Simulation summary

| Crystal | Symmetry | Case | experiment | Theory | Volume [Å³/atom] |
|---|---|---|---|---|---|
| Ni7Pt2Mn2 | C2/m, no. 12 | - | - | PET-OMat-S (machine-learned potential) | 12.2 |
| Al5InP6 | C222, no. 21 | biaxially strained by -0.75% in the (001) plane | - | GFN1-xTB (tight binding) | 22.1 |
| Ga4Al3PAs6 | R3m | - | - | DFT (PBEsol) | 22.4 |
| Ti3InN | Pm-3m | +2% biaxial strain in the (001) plane | - | DFT (r2SCAN) | 14.8 |
| W2Sc2BC2 | P1, no. 1 | biaxially strained by -0.8% in the (001) plane | - | DFT (r2SCAN) | 13.2 |
| RhTi2 | I4/mmm, no. 139 | - | - | MS-PBEl | 15.3 |
| NbWSi3C5 | P3m1, no. 156 | - | - | DFT (r2SCAN) | 11.6 |
| FeCr3Nb2 | R-3m, no. 166 | - | - | DFT (PBEsol) | 13.2 |
| Hg2Cu9Ge | P4/mmm, no. 123 | - | - | MACE-MPA-0 (machine-learned potential) | 13.8 |
| Ta3B4 | Immm, no. 71 | - | volume = 10.30 Å³/atom (diffraction) | DFT (PBEsol) | 10.2 |
| Ti2TaSe6 | C2/m, no. 12 | biaxially strained by -3.6% in the (001) plane | - | HSE06+D3(BJ) | 20.2 |
| α-AuTi | - | -0.8% axial strain in the [001] direction | unstrained AuTi (Pm-3m): volume = 17.23 Å³/atom (diffraction) | DFT (PBEsol) | 16.4 |